Calculated properties

Crystal  Space group  System  experiment  Method  Remark  Result
trigonal AlInPAs  P3m1  -  -  PBE+D3  -  formation energy -0.36 eV/atom
FeCoGeSi  P21  -  -  GGA-PBEsol  -  magnetic moment 0.27 μB/atom
matlockite-type BaFCl  P4/nmm  -  volume = 23.25 Å³/atom (diffraction)  PET-OMAD-S+D3(BJ) (machine-learned potential)  -  volume 21.9 Å³/atom
rhombohedral Al2AsSb  R3m  -  -  GGA-PBEsol  -  theoretical band gap 0.33 eV
trigonal Cd2BeSe2Te  P3m1  -  -  GGA-PBE  doubtful  mean electronic relative permittivity 7.612; long-wavelength refractive index (mean over directions) 2.759
trigonal Mn2LiK3F8  P-3m1  -  -  r²SCAN  -  magnetic moment 0.71 μB/atom
monoclinic Ge2SSe3  C2  -1.6% uniaxial deformation along [001]  -  r²SCAN  -  energy relative to the unstrained cell 0.507 meV/atom; uniaxial stress, positive in tension -0.360 GPa
LiCuBr2  P4/mmm  -  -  GGA-PBE  -  density 4.740 g/cm³; mean distance to the nearest neighbour 2.721 Å; lattice constant a 3.848 Å; lattice constant c 5.448 Å; mean distance from the Br site to its 6 nearest neighbours 2.722 Å